Relaxed structures from a DFT study of Fe on B's site in BN (P63/mmc)

They can include metastable forms and reference structures, such as a clean host or a free molecule. Learned potentials proposed many of the starting structures, and made any amorphous part.

A periodic cell (B47FeN48, net moment 1 μB), relaxed in DD-RSH-CAM:
96
Lattice="3.7508 -6.4965 6.5286 -7.5016 0 6.5286 -5.001 -8.662 0" pbc="T T T"
N -3.633 -8.009 1.493
B -3.717 -9.41 1.613
B -2.461 -7.234 1.615
N -2.496 -5.775 1.614
B -1.251 -5.054 1.648
B -3.748 -5.02 1.624
B 0.001 -2.886 1.647
N 0.003 -1.447 1.611
B -1.276 -0.74 1.623
N -3.747 -3.586 1.718
N -1.248 -3.611 1.668
B -2.501 -2.887 1.71
N -2.519 -1.458 1.717
B -3.756 -12.268 4.86
N -5 -11.549 4.881
N -2.501 -11.547 4.853
B -7.498 -10.107 4.896
B -5.001 -10.104 4.883
B -2.503 -10.098 4.87
N -8.75 -9.385 4.891
N -6.25 -9.384 4.892
N -3.751 -9.383 4.881
N -1.251 -9.383 4.884
B -8.743 -7.943 4.874
B -6.248 -7.94 4.884
B -3.753 -7.938 4.885
B -1.254 -7.939 4.89
N -7.5 -7.218 4.881
N -5 -7.218 4.897
N -2.501 -7.218 4.895
N -0.001 -7.218 4.889
B -7.499 -5.776 4.88
B -5 -5.777 4.89
B -2.503 -5.776 4.896
B -0.008 -5.777 4.879
N -6.251 -5.053 4.89
N -3.75 -5.053 4.901
N -1.251 -5.053 4.894
N 1.248 -5.053 4.857
B -6.25 -3.612 4.889
B -3.749 -3.612 4.901
B -1.251 -3.61 4.893
N -5 -2.889 4.899
N -2.499 -2.888 4.905
B -4.994 -1.449 4.884
Fe -1.246 -13.716 7.185
N -2.614 -14.498 8.018
N -1.253 -12.142 8.018
B -3.788 -13.727 8.14
N -3.757 -12.268 8.13
B -2.509 -11.512 8.141
N -6.253 -12.272 8.185
B -7.496 -11.553 8.19
B -4.999 -11.55 8.167
N -9.975 -10.135 8.216
N -7.49 -10.113 8.194
N -5.001 -10.104 8.183
N -2.516 -10.074 8.226
B -8.735 -9.393 8.207
B -6.245 -9.386 8.188
B -3.759 -9.369 8.205
B -1.255 -9.373 8.235
N -8.713 -7.949 8.216
N -6.24 -7.942 8.193
N -3.757 -7.93 8.201
N -1.261 -7.934 8.23
B -7.483 -7.219 8.199
B -5.001 -7.214 8.19
B -2.506 -7.216 8.21
B -0.012 -7.22 8.234
N -7.498 -5.775 8.183
N -5.005 -5.773 8.192
N -2.513 -5.775 8.208
N -0.036 -5.777 8.225
B -6.254 -5.051 8.183
B -3.755 -5.056 8.189
B -1.267 -5.053 8.207
N -6.249 -3.613 8.183
N -3.744 -3.619 8.2
B -4.991 -2.903 8.2
B -7.478 -14.45 11.389
N -6.249 -13.715 11.384
B -6.246 -12.269 11.388
B -8.753 -12.245 11.386
N -7.501 -11.547 11.383
N -5.001 -11.549 11.404
B -7.503 -10.099 11.402
B -5.001 -10.106 11.409
N -6.252 -9.384 11.411
N -3.751 -9.384 11.411
B -6.258 -7.943 11.405
B -3.751 -7.946 11.395
N -5.002 -7.22 11.388
N -2.499 -7.221 11.391
B -5.024 -5.788 11.389
N -8.752 -13.715 11.496

A periodic cell (B47FeN48, charge +2, net moment 1 μB), relaxed in DD-RSH-CAM:
96
Lattice="3.7508 -6.4965 6.5286 -7.5016 0 6.5286 -5.001 -8.662 0" pbc="T T T"
N -6.383 -8.015 1.53
N -3.607 -8.026 1.509
B -3.72 -9.457 1.717
B -2.425 -7.209 1.719
N -2.492 -5.776 1.747
B -1.232 -5.052 1.721
B -3.706 -5.011 1.715
N -3.745 -3.591 1.711
N -1.245 -3.613 1.713
B -2.491 -2.895 1.711
B 0.007 -2.908 1.717
N -2.513 -1.459 1.714
N 0.005 -1.453 1.748
B -1.266 -0.787 1.734
B -3.758 -12.267 4.837
N -2.501 -11.546 4.815
N 1.247 -5.052 4.833
N -5 -11.55 4.884
B -7.499 -10.109 4.899
B -5 -10.105 4.886
B -2.502 -10.095 4.852
N -8.75 -9.385 4.881
N -6.249 -9.385 4.884
N -3.751 -9.381 4.869
N -1.251 -9.383 4.868
B -8.74 -7.946 4.859
B -6.249 -7.943 4.881
B -3.75 -7.938 4.88
B -1.252 -7.939 4.884
N -7.499 -7.219 4.87
N -5.001 -7.218 4.856
N -2.5 -7.219 4.881
N -0.001 -7.218 4.88
B -7.5 -5.775 4.877
B -5.001 -5.773 4.884
B -2.502 -5.776 4.897
B -0.011 -5.778 4.871
N -6.252 -5.052 4.879
N -3.751 -5.054 4.889
N -1.252 -5.054 4.898
B -6.25 -3.609 4.883
B -3.748 -3.611 4.903
B -1.252 -3.611 4.902
N -4.999 -2.889 4.89
N -2.499 -2.888 4.909
B -4.992 -1.452 4.864
Fe -1.248 -13.725 6.935
N -1.253 -12.101 8.004
B -3.822 -13.695 8.246
N -6.256 -12.27 8.186
B -7.503 -11.551 8.169
B -5.021 -11.535 8.217
B -2.55 -11.495 8.23
N -9.979 -10.136 8.217
N -7.495 -10.109 8.174
N -5.003 -10.101 8.186
N -2.516 -10.076 8.216
B -8.731 -9.396 8.2
B -6.249 -9.38 8.17
B -3.769 -9.36 8.185
B -1.255 -9.369 8.215
N -8.716 -7.947 8.222
N -6.24 -7.941 8.162
N -3.754 -7.928 8.163
N -1.254 -7.937 8.196
B -7.472 -7.215 8.192
B -5 -7.212 8.157
B -2.507 -7.214 8.171
B -0.015 -7.221 8.217
N -7.497 -5.776 8.204
N -5.004 -5.773 8.162
N -2.513 -5.776 8.168
N -0.031 -5.774 8.218
B -6.249 -5.056 8.18
B -3.757 -5.057 8.152
B -1.279 -5.047 8.183
N -6.249 -3.615 8.199
N -3.745 -3.619 8.168
B -4.991 -2.916 8.187
N -3.762 -12.264 8.256
B -7.47 -14.455 11.305
N -6.246 -13.716 11.35
B -8.751 -12.233 11.293
N -7.5 -11.545 11.339
N -2.497 -7.221 11.349
B -5.033 -5.792 11.309
N -8.752 -13.713 11.385
B -6.245 -12.268 11.354
N -5.002 -11.549 11.398
B -7.501 -10.094 11.378
B -5.001 -10.105 11.399
N -6.251 -9.383 11.4
N -3.751 -9.382 11.401
B -6.26 -7.944 11.386
B -3.751 -7.947 11.357
N -5.003 -7.22 11.351

A periodic cell (B47FeN48, charge +2, net moment 3 μB), relaxed in DD-RSH-CAM with forces of up to 0.23 eV/Å left:
96
Lattice="3.7508 -6.4965 6.5286 -7.5016 0 6.5286 -5.001 -8.662 0" pbc="T T T"
N -3.587 -8.037 1.42
N -6.339 -7.987 1.529
B -3.727 -9.476 1.659
B -2.417 -7.205 1.699
N -2.495 -5.776 1.74
B -3.698 -4.999 1.713
B -1.23 -5.047 1.719
N -3.745 -3.589 1.728
N -1.247 -3.612 1.706
B -2.488 -2.88 1.721
B 0.005 -2.902 1.687
N -2.511 -1.454 1.713
N 0 -1.452 1.675
B -1.273 -0.744 1.661
B -3.76 -12.266 4.843
N -2.5 -11.546 4.838
N 1.246 -5.053 4.832
N -4.999 -11.55 4.879
B -7.494 -10.107 4.897
B -5.001 -10.104 4.885
B -2.504 -10.092 4.861
N -8.748 -9.385 4.884
N -6.247 -9.384 4.891
N -3.75 -9.379 4.873
N -1.251 -9.383 4.873
B -8.734 -7.946 4.861
B -6.247 -7.941 4.887
B -3.752 -7.935 4.896
B -1.253 -7.937 4.886
N -7.497 -7.216 4.877
N -5 -7.217 4.89
N -2.5 -7.218 4.887
N -0.001 -7.218 4.875
B -7.499 -5.774 4.878
B -4.999 -5.775 4.9
B -2.502 -5.774 4.902
B -0.013 -5.778 4.867
N -6.25 -5.052 4.882
N -3.75 -5.052 4.896
N -1.251 -5.053 4.894
B -6.25 -3.611 4.883
B -3.746 -3.609 4.904
B -1.251 -3.609 4.897
N -4.999 -2.889 4.889
N -2.498 -2.887 4.906
B -4.987 -1.453 4.868
Fe -1.29 -13.739 7.017
N -1.254 -12.088 7.954
B -3.794 -13.724 8.175
N -6.258 -12.273 8.182
N -3.764 -12.269 8.189
B -7.503 -11.557 8.174
B -5.021 -11.542 8.187
B -2.573 -11.488 8.187
N -9.98 -10.14 8.207
N -7.499 -10.113 8.179
N -5.009 -10.103 8.175
N -2.521 -10.075 8.21
B -8.732 -9.401 8.199
B -6.253 -9.382 8.171
B -3.777 -9.361 8.181
B -1.258 -9.364 8.224
N -8.72 -7.948 8.225
N -6.244 -7.941 8.17
N -3.758 -7.931 8.17
N -1.257 -7.939 8.208
B -7.472 -7.215 8.196
B -5.002 -7.214 8.164
B -2.509 -7.217 8.183
B -0.01 -7.219 8.22
N -7.499 -5.777 8.204
N -5.006 -5.775 8.172
N -2.511 -5.779 8.188
N -0.029 -5.778 8.215
B -6.249 -5.056 8.182
B -3.755 -5.063 8.164
B -1.27 -5.053 8.194
N -6.25 -3.616 8.192
N -3.747 -3.624 8.181
B -4.991 -2.922 8.186
B -7.464 -14.458 11.341
B -8.752 -12.229 11.34
B -5.042 -5.798 11.335
N -6.246 -13.717 11.367
B -6.244 -12.268 11.366
N -5.003 -11.55 11.397
N -7.5 -11.545 11.364
B -7.501 -10.092 11.384
B -4.999 -10.106 11.396
N -6.25 -9.385 11.396
N -3.75 -9.381 11.398
B -6.263 -7.946 11.383
B -3.75 -7.948 11.365
N -5.004 -7.223 11.354
N -2.495 -7.22 11.369
N -8.756 -13.717 11.482

A periodic cell (B47FeN48, charge +2, net moment 3 μB), relaxed in HSE06 with forces of up to 0.12 eV/Å left:
96
Lattice="3.7508 -6.4965 6.5286 -7.5016 0 6.5286 -5.001 -8.662 0" pbc="T T T"
N -3.66 -7.993 1.467
B -3.74 -9.444 1.626
B -2.442 -7.198 1.627
N -2.489 -5.771 1.648
B -3.703 -5.02 1.632
N 0.003 -1.458 1.648
B -1.253 -0.779 1.634
B -1.228 -5.05 1.672
N -3.747 -3.6 1.68
N -1.246 -3.613 1.681
B -2.49 -2.893 1.688
B 0.008 -2.911 1.671
N -2.506 -1.45 1.683
B -3.759 -12.267 4.883
N -5 -11.55 4.889
N -2.501 -11.547 4.882
B -7.497 -10.108 4.894
B -5.001 -10.104 4.885
B -2.503 -10.095 4.874
N -8.749 -9.385 4.887
N -6.249 -9.384 4.882
N -3.751 -9.382 4.872
N -1.251 -9.383 4.879
B -8.74 -7.945 4.877
B -6.247 -7.941 4.883
B -3.753 -7.937 4.883
B -1.254 -7.938 4.885
N -7.499 -7.218 4.87
N -5.001 -7.218 4.88
N -2.501 -7.218 4.881
N -0.001 -7.219 4.887
B -7.499 -5.775 4.879
B -5 -5.776 4.888
B -2.503 -5.775 4.893
B -0.012 -5.779 4.884
N -6.251 -5.053 4.88
N -3.751 -5.053 4.888
N -1.252 -5.054 4.891
N 1.248 -5.053 4.89
B -6.249 -3.611 4.887
B -3.748 -3.611 4.897
B -1.252 -3.61 4.896
N -4.999 -2.889 4.888
N -2.499 -2.888 4.899
B -4.991 -1.452 4.884
Fe -1.249 -13.719 7.224
N -2.589 -14.488 8
N -1.249 -12.169 7.986
B -3.807 -13.689 8.146
B -2.548 -11.513 8.143
N -6.259 -12.268 8.179
N -3.765 -12.262 8.157
B -7.508 -11.548 8.178
B -5.026 -11.534 8.175
N -9.994 -10.118 8.19
N -7.502 -10.106 8.177
N -5.007 -10.1 8.172
N -2.507 -10.094 8.187
B -8.741 -9.39 8.182
B -6.255 -9.378 8.174
B -3.765 -9.371 8.179
B -1.253 -9.373 8.198
N -8.737 -7.943 8.188
N -6.249 -7.938 8.177
N -3.752 -7.937 8.18
N -1.252 -7.939 8.197
B -7.484 -7.214 8.186
B -5 -7.217 8.175
B -2.506 -7.216 8.185
B -0.01 -7.221 8.2
N -7.495 -5.774 8.193
N -4.998 -5.776 8.184
N -2.504 -5.775 8.188
N -0.014 -5.775 8.192
B -6.242 -5.059 8.186
B -3.752 -5.056 8.175
B -1.268 -5.046 8.185
N -6.248 -3.617 8.192
N -3.751 -3.614 8.19
B -4.997 -2.905 8.188
B -7.469 -14.456 11.441
N -6.249 -13.716 11.412
B -6.244 -12.268 11.404
B -8.752 -12.234 11.437
N -7.501 -11.548 11.41
N -5.001 -11.55 11.407
B -7.502 -10.096 11.402
B -5.001 -10.106 11.408
N -6.252 -9.384 11.407
N -3.751 -9.383 11.413
B -6.261 -7.945 11.406
B -3.751 -7.949 11.41
N -5.002 -7.22 11.416
N -2.498 -7.22 11.419
B -5.035 -5.794 11.441
N -8.752 -13.714 11.632

A periodic cell (B47FeN48, charge +1, net moment 4 μB), relaxed in HSE06 with forces of up to 0.21 eV/Å left:
96
Lattice="3.7508 -6.4965 6.5286 -7.5016 0 6.5286 -5.001 -8.662 0" pbc="T T T"
N -3.746 -3.579 1.537
B -2.5 -2.886 1.533
N -2.525 -1.462 1.535
B -3.751 -9.444 1.62
B -2.45 -7.188 1.622
N -2.491 -5.757 1.604
B -3.726 -4.997 1.62
B -1.234 -5.046 1.581
N -1.251 -3.61 1.562
B 0.002 -2.906 1.58
N -0.01 -1.462 1.601
B -1.286 -0.771 1.615
N -6.363 -8.031 1.772
N -3.634 -8.008 1.775
N -4.979 -5.632 1.781
Fe -4.99 -7.229 2.612
N -5.002 -7.217 4.759
B -3.749 -12.273 4.903
N -2.499 -11.551 4.906
N -5.001 -11.549 4.907
B -7.509 -10.109 4.913
B -5.002 -10.113 4.924
B -2.492 -10.113 4.913
N -8.753 -9.383 4.901
N -6.253 -9.386 4.928
N -3.749 -9.386 4.922
N -1.248 -9.385 4.891
B -6.279 -7.956 4.911
B -3.723 -7.956 4.912
B -8.761 -7.942 4.911
B -1.24 -7.944 4.901
N -7.504 -7.218 4.924
N -2.498 -7.218 4.915
N 0.001 -7.218 4.882
B -7.508 -5.771 4.917
B -2.494 -5.77 4.917
B 0.003 -5.775 4.891
B -5.001 -5.742 4.908
N -6.252 -5.051 4.919
N -1.25 -5.052 4.898
N 1.25 -5.052 4.893
N -3.749 -5.05 4.923
B -6.254 -3.6 4.903
B -3.752 -3.601 4.911
B -1.251 -3.609 4.904
N -5.002 -2.885 4.897
N -2.501 -2.886 4.905
B -5.005 -1.441 4.892
N -6.255 -12.271 8.147
B -7.501 -11.548 8.143
N -9.993 -10.122 8.11
N -7.505 -10.105 8.136
N -5.005 -10.105 8.141
N -2.515 -10.077 8.107
B -8.747 -9.387 8.12
B -6.253 -9.386 8.138
B -3.766 -9.368 8.123
B -1.257 -9.368 8.091
N -8.735 -7.94 8.109
N -6.247 -7.943 8.126
N -3.76 -7.93 8.12
N -1.266 -7.933 8.098
B -7.485 -7.215 8.121
B -5.005 -7.213 8.141
B -2.511 -7.21 8.121
B -0.019 -7.221 8.091
N -7.496 -5.777 8.124
N -5.006 -5.773 8.136
N -2.515 -5.771 8.132
N -0.031 -5.779 8.11
B -6.25 -5.053 8.133
B -3.758 -5.052 8.142
B -1.27 -5.05 8.129
N -6.248 -3.614 8.126
N -3.747 -3.612 8.139
B -4.995 -2.904 8.124
B -3.795 -13.72 8.176
N -3.75 -12.272 8.183
B -5.007 -11.548 8.155
B -2.518 -11.508 8.178
B -7.506 -14.436 11.42
N -8.752 -13.715 11.418
N -6.253 -13.715 11.434
B -8.75 -12.274 11.425
B -6.253 -12.271 11.425
N -7.501 -11.55 11.42
N -5 -11.549 11.427
B -7.497 -10.108 11.412
B -5.001 -10.104 11.413
N -6.249 -9.384 11.402
N -3.75 -9.382 11.416
B -6.249 -7.941 11.406
B -3.753 -7.938 11.412
N -5.001 -7.217 11.409
N -2.502 -7.217 11.419
B -5 -5.774 11.418

A periodic cell (B47FeN48, charge -2, net moment 3 μB), relaxed in HSE06:
96
Lattice="3.7508 -6.4965 6.5286 -7.5016 0 6.5286 -5.001 -8.662 0" pbc="T T T"
B -3.776 -5.041 1.497
N -3.748 -3.588 1.532
N -2.496 -5.777 1.586
B -1.262 -5.056 1.592
N -1.25 -3.606 1.602
B -2.507 -2.883 1.57
N -2.522 -1.459 1.58
B -2.476 -7.25 1.681
B -0.004 -2.866 1.656
B -3.715 -9.377 1.771
N -0.001 -1.438 1.762
B -1.286 -0.708 1.777
N -3.607 -8.007 1.949
N -6.401 -8.004 1.981
Fe -4.997 -6.966 2.825
B -5 -5.785 4.62
N -6.27 -5.044 4.844
N -3.73 -5.044 4.845
B -3.748 -12.274 4.914
N -4.997 -11.553 4.916
N -2.5 -11.554 4.897
B -7.502 -10.109 4.904
B -5 -10.11 4.918
B -2.501 -10.112 4.897
N -8.753 -9.386 4.892
N -6.253 -9.395 4.931
N -3.747 -9.395 4.919
N -1.251 -9.385 4.878
B -8.751 -7.939 4.906
B -6.256 -7.948 4.894
B -3.747 -7.949 4.882
B -1.253 -7.939 4.886
N -7.508 -7.216 4.915
N -5.001 -7.239 4.936
N -2.494 -7.217 4.901
N 0.002 -7.219 4.888
B -7.502 -5.766 4.892
B -2.5 -5.767 4.886
B 0.004 -5.775 4.908
N -1.241 -5.052 4.909
N 1.254 -5.055 4.91
B -6.257 -3.619 4.866
B -3.745 -3.62 4.864
B -1.247 -3.611 4.907
N -5.001 -2.89 4.855
N -2.495 -2.888 4.9
B -5.001 -1.452 4.884
N -1.259 -12.175 7.908
B -2.487 -11.534 8.039
N -6.257 -12.275 8.128
N -3.761 -12.274 8.136
B -7.498 -11.556 8.124
B -4.992 -11.56 8.13
N -9.976 -10.135 8.124
N -7.489 -10.115 8.12
N -5.002 -10.106 8.127
N -2.522 -10.076 8.08
B -8.74 -9.392 8.11
B -6.244 -9.389 8.122
B -3.757 -9.373 8.118
B -1.257 -9.383 8.076
N -8.705 -7.951 8.08
N -6.237 -7.943 8.123
N -3.759 -7.93 8.134
N -1.265 -7.939 8.095
B -7.484 -7.22 8.099
B -5.001 -7.211 8.129
B -2.507 -7.22 8.112
B -0.012 -7.222 8.096
N -7.498 -5.774 8.129
N -5.009 -5.771 8.136
N -2.519 -5.779 8.113
N -0.049 -5.782 8.077
B -3.759 -5.057 8.12
B -1.271 -5.058 8.096
B -6.258 -5.046 8.133
N -3.746 -3.62 8.12
B -4.993 -2.897 8.126
B -3.779 -13.747 8.229
N -6.252 -3.607 8.151
B -7.504 -14.439 11.44
N -8.752 -13.719 11.425
N -6.254 -13.717 11.431
B -6.255 -12.273 11.435
N -7.503 -11.55 11.417
N -5.01 -11.547 11.434
B -7.505 -10.108 11.413
B -5.004 -10.106 11.424
N -6.255 -9.383 11.409
N -3.757 -9.382 11.426
B -6.252 -7.94 11.424
B -3.751 -7.942 11.434
N -5.001 -7.22 11.432
N -2.5 -7.221 11.426
B -4.997 -5.776 11.445
B -8.752 -12.277 11.454

A periodic cell (B47FeN48, charge +1, net moment 2 μB), relaxed in DD-RSH-CAM with forces of up to 0.14 eV/Å left:
96
Lattice="3.7508 -6.4965 6.5286 -7.5016 0 6.5286 -5.001 -8.662 0" pbc="T T T"
N -2.517 -1.453 1.542
B -3.734 -9.438 1.608
B -2.451 -7.207 1.609
N -2.491 -5.771 1.58
B -3.723 -5.025 1.584
B -1.238 -5.05 1.582
N -3.752 -3.591 1.552
N -1.249 -3.611 1.575
B -2.497 -2.889 1.553
B 0.004 -2.901 1.581
N 0.001 -1.457 1.576
B -1.262 -0.759 1.564
N -6.371 -8.002 1.664
N -5.01 -5.628 1.726
N -3.613 -8.024 1.788
Fe -5.034 -7.224 2.712
B -3.75 -12.273 4.898
N -2.5 -11.551 4.902
N -5.001 -11.547 4.906
B -7.51 -10.109 4.913
B -5 -10.112 4.937
B -2.491 -10.113 4.918
N -8.753 -9.382 4.899
N -6.253 -9.385 4.938
N -3.747 -9.386 4.948
N -1.248 -9.385 4.9
B -8.761 -7.942 4.91
B -1.239 -7.944 4.912
N -7.502 -7.218 4.935
N -4.999 -7.218 4.857
N -2.496 -7.219 4.946
N 0.002 -7.217 4.888
B -7.508 -5.77 4.931
B -2.494 -5.771 4.937
B 0.002 -5.774 4.892
N -6.251 -5.051 4.938
N -1.251 -5.052 4.903
N 1.251 -5.053 4.889
N -3.749 -5.049 4.942
B -6.254 -3.6 4.909
B -3.752 -3.599 4.916
B -1.25 -3.609 4.903
N -5.002 -2.886 4.9
N -2.501 -2.886 4.903
B -5.004 -1.441 4.892
B -6.278 -7.956 4.961
B -3.721 -7.956 4.97
B -5 -5.742 4.965
B -3.801 -13.7 8.103
N -6.26 -12.268 8.132
N -3.77 -12.259 8.115
B -7.505 -11.55 8.138
B -5.02 -11.538 8.126
B -2.542 -11.51 8.123
N -9.983 -10.128 8.109
N -7.498 -10.108 8.134
N -5.008 -10.098 8.133
N -2.514 -10.078 8.098
B -8.739 -9.392 8.121
B -6.254 -9.381 8.138
B -3.766 -9.369 8.121
B -1.256 -9.369 8.096
N -8.727 -7.946 8.11
N -6.247 -7.939 8.13
N -3.758 -7.932 8.126
N -1.262 -7.933 8.106
B -7.486 -7.215 8.126
B -5.003 -7.213 8.144
B -2.51 -7.212 8.125
B -0.015 -7.219 8.088
N -7.497 -5.775 8.128
N -5.002 -5.774 8.137
N -2.509 -5.773 8.132
N -0.029 -5.776 8.089
B -6.249 -5.055 8.137
B -3.753 -5.054 8.142
B -1.269 -5.047 8.118
N -6.25 -3.616 8.13
N -3.75 -3.615 8.137
B -4.996 -2.906 8.126
B -7.506 -14.436 11.412
N -8.752 -13.714 11.406
N -6.253 -13.716 11.425
B -8.75 -12.274 11.416
B -6.252 -12.272 11.421
N -7.5 -11.55 11.418
N -5 -11.55 11.427
B -7.498 -10.108 11.415
B -5 -10.104 11.414
N -6.249 -9.385 11.407
N -3.751 -9.382 11.415
B -6.249 -7.941 11.408
B -3.752 -7.937 11.41
N -5.001 -7.218 11.408
N -2.5 -7.217 11.416
B -4.999 -5.774 11.41

A periodic cell (B47FeN48, charge +1, net moment 4 μB), relaxed in DD-RSH-CAM with forces of up to 0.28 eV/Å left:
96
Lattice="3.7508 -6.4965 6.5286 -7.5016 0 6.5286 -5.001 -8.662 0" pbc="T T T"
N -3.752 -3.572 1.528
B -2.505 -2.885 1.527
N -2.531 -1.461 1.526
B -3.738 -9.47 1.582
B -2.421 -7.188 1.586
N -2.498 -5.765 1.576
B -3.748 -4.994 1.6
B -1.243 -5.045 1.571
N -1.25 -3.61 1.558
B -0.002 -2.9 1.568
N -0.008 -1.453 1.569
B -1.299 -0.752 1.592
N -6.365 -8.018 1.74
N -3.579 -8.041 1.814
N -4.991 -5.629 1.754
Fe -5.038 -7.207 2.678
N -5.003 -7.217 4.8
B -3.748 -12.274 4.905
N -2.498 -11.55 4.903
N -5 -11.549 4.911
B -7.51 -10.111 4.919
B -5.001 -10.114 4.936
B -2.49 -10.114 4.916
N -8.753 -9.384 4.907
N -6.253 -9.387 4.944
N -3.748 -9.386 4.931
N -1.247 -9.385 4.891
B -6.285 -7.96 4.945
B -3.72 -7.958 4.941
B -8.762 -7.943 4.915
B -1.238 -7.945 4.905
N -7.504 -7.219 4.941
N -2.498 -7.219 4.924
N 0.002 -7.218 4.883
B -7.509 -5.77 4.928
B -2.493 -5.77 4.929
B 0.004 -5.775 4.895
B -5.001 -5.736 4.943
N -3.749 -5.05 4.94
N -1.25 -5.053 4.903
N 1.251 -5.053 4.893
N -6.252 -5.049 4.937
B -6.254 -3.598 4.909
B -3.751 -3.6 4.917
B -1.25 -3.609 4.908
N -5.001 -2.886 4.902
N -2.501 -2.887 4.91
B -5.005 -1.442 4.893
N -6.255 -12.268 8.141
B -7.5 -11.555 8.142
N -9.983 -10.135 8.101
N -7.497 -10.109 8.134
N -5.007 -10.104 8.137
N -2.522 -10.071 8.092
B -8.733 -9.396 8.114
B -6.247 -9.384 8.138
B -3.766 -9.366 8.116
B -1.265 -9.362 8.083
N -8.719 -7.944 8.102
N -6.244 -7.939 8.131
N -3.764 -7.928 8.117
N -1.269 -7.927 8.095
B -7.475 -7.212 8.125
B -5.002 -7.21 8.143
B -2.515 -7.209 8.118
B -0.023 -7.214 8.082
N -7.501 -5.775 8.123
N -5.011 -5.771 8.137
N -2.517 -5.77 8.13
N -0.04 -5.772 8.094
B -6.255 -5.052 8.134
B -3.759 -5.057 8.143
B -1.274 -5.049 8.12
N -6.252 -3.613 8.123
N -3.748 -3.618 8.142
B -4.993 -2.916 8.126
B -3.794 -13.728 8.158
N -3.752 -12.271 8.175
B -5.002 -11.55 8.15
B -2.514 -11.503 8.163
B -7.505 -14.436 11.415
N -8.751 -13.715 11.415
N -6.252 -13.715 11.435
B -8.749 -12.274 11.424
B -6.253 -12.271 11.424
N -7.5 -11.55 11.417
N -5 -11.549 11.431
B -7.496 -10.108 11.413
B -5.001 -10.104 11.415
N -6.249 -9.384 11.403
N -3.75 -9.382 11.418
B -6.248 -7.94 11.408
B -3.752 -7.938 11.412
N -5 -7.217 11.408
N -2.501 -7.217 11.421
B -4.999 -5.774 11.418

A periodic cell (B47FeN48, charge -2, net moment 3 μB), relaxed in DD-RSH-CAM with forces of up to 0.17 eV/Å left:
96
Lattice="3.7508 -6.4965 6.5286 -7.5016 0 6.5286 -5.001 -8.662 0" pbc="T T T"
B -3.777 -5.026 1.428
N -2.501 -5.777 1.544
N -3.745 -3.577 1.493
B -2.475 -7.254 1.641
B -1.266 -5.057 1.579
N -1.25 -3.609 1.592
B -2.506 -2.882 1.554
B -0.002 -2.873 1.65
N -2.524 -1.46 1.577
B -3.711 -9.387 1.736
N 0 -1.446 1.736
B -1.287 -0.714 1.744
N -6.402 -8.009 1.909
N -3.607 -8.016 1.861
Fe -4.993 -6.956 2.728
B -5.001 -5.773 4.642
B -3.747 -12.276 4.912
N -4.997 -11.555 4.92
N -2.5 -11.555 4.892
B -7.501 -10.112 4.927
B -5.001 -10.114 4.937
B -2.5 -10.115 4.906
N -8.751 -9.386 4.909
N -3.748 -9.399 4.943
N -1.252 -9.386 4.885
B -6.253 -7.954 4.939
B -3.75 -7.956 4.928
B -8.75 -7.939 4.918
B -1.256 -7.94 4.897
N -7.503 -7.219 4.935
N -5.001 -7.249 4.932
N -2.5 -7.219 4.922
N -0.001 -7.219 4.893
B -7.499 -5.766 4.923
B -2.503 -5.766 4.921
B 0.002 -5.775 4.913
N -1.243 -5.052 4.924
N 1.253 -5.056 4.907
N -6.271 -5.041 4.901
N -3.731 -5.043 4.904
B -6.258 -3.618 4.904
B -3.746 -3.62 4.907
B -1.248 -3.611 4.922
N -5.001 -2.887 4.887
N -2.496 -2.889 4.924
B -5.002 -1.449 4.901
N -6.253 -9.397 4.96
N -1.261 -12.14 7.803
B -2.488 -11.517 7.973
N -2.527 -10.063 8.041
B -1.258 -9.379 8.048
N -6.255 -12.277 8.134
N -3.757 -12.272 8.096
B -7.496 -11.559 8.139
B -4.989 -11.56 8.118
N -9.97 -10.144 8.135
N -7.487 -10.119 8.136
N -5.003 -10.107 8.124
B -8.736 -9.396 8.123
B -6.244 -9.39 8.131
B -3.762 -9.368 8.104
N -8.702 -7.954 8.091
N -6.236 -7.944 8.135
N -3.76 -7.927 8.134
N -1.266 -7.938 8.091
B -7.483 -7.224 8.112
B -5.002 -7.211 8.138
B -2.507 -7.218 8.116
B -0.014 -7.222 8.097
N -7.502 -5.779 8.135
N -2.519 -5.779 8.126
N -0.052 -5.782 8.082
B -3.76 -5.062 8.134
B -1.272 -5.059 8.106
B -6.263 -5.05 8.141
N -3.743 -3.626 8.139
B -4.989 -2.904 8.141
B -3.781 -13.748 8.193
N -5.012 -5.772 8.15
N -6.249 -3.612 8.158
B -7.501 -14.438 11.44
N -8.749 -13.72 11.419
N -6.251 -13.714 11.433
B -6.253 -12.27 11.435
N -7.502 -11.55 11.411
N -5.007 -11.546 11.443
B -7.504 -10.108 11.414
B -5.004 -10.104 11.433
N -6.255 -9.382 11.411
N -3.756 -9.379 11.441
B -6.253 -7.939 11.425
B -3.753 -7.94 11.439
N -5.003 -7.217 11.43
N -2.502 -7.22 11.431
B -4.996 -5.774 11.441
B -8.751 -12.278 11.45
